First-principles data

WSSe, sheet
functional: r2SCAN
calculated E_g: 1.79 eV

TiSiC2 (P3m1, trigonal)
functional: PBEsol
calculated E_g: 0.91 eV

MgZrTa2O8 (Cm, monoclinic), +2% biaxial strain in the (001) plane
functional: PBE
calculated E_g: 3.04 eV

GeSiN2O (Cm), -1% biaxial strain in the (001) plane
functional: HSE06@PBE
calculated E_g: 5.28 eV

HfTa2WC4 (R3m, rhombohedral), -3% biaxial strain in the (0001) plane
functional: PBEsol
calculated E_g: 0.00 eV

vacancy-ordered double perovskite Cs2PtBr6
functional: PBE0
calculated E_g: 3.10 eV
experimental value: optical gap 1.88 eV (powder)

CuP2 (P2_1/c, monoclinic), +1% biaxial strain in the (010) plane, other dimensions held
functional: LDA
calculated E_g: 0.75 eV
experimental value: unstrained CuP2 (P21/c): band gap 1.51 eV (optical absorption edge at room temperature)

In3AlN4 (Pm, monoclinic)
functional: HSE03
calculated E_g: 1.23 eV

Hf2TaNbC4 (C2/m, monoclinic), +1.12% shear strain between [010] and [100]
functional: PBE
calculated E_g: 0.00 eV

GeSnSSe (R3m), at 2 GPa
functional: HSEsol
remark: doubtful: the step to a band edge, which was taken from another method's bands, may not hold here
calculated E_g: 0.37 eV

WZ InP
functional: LDA
calculated E_g: 0.66 eV
experimental value: InP (P63mc): band gap 1.42 eV (nanostructure, 300 K, photoluminescence)

WMoSeTe3 (P3m1)
functional: HSE06
calculated E_g: 1.08 eV

NaAgTe (Pnma, orthorhombic), at 8 GPa
functional: PBE
calculated E_g: 0.65 eV

YSc4InN6 (Amm2, orthorhombic), +2.4% biaxial strain in the (001) plane, other dimensions held
functional: rev-vdW-DF2
calculated E_g: 1.07 eV

LiAlBiNbO6 (Pm, monoclinic)
functional: PBE
calculated E_g: 2.85 eV

SnGe3Se4 (Pm, monoclinic), +2% uniaxial strain along [100]
functional: rev-vdW-DF2
remark: doubtful
calculated E_g: 0.65 eV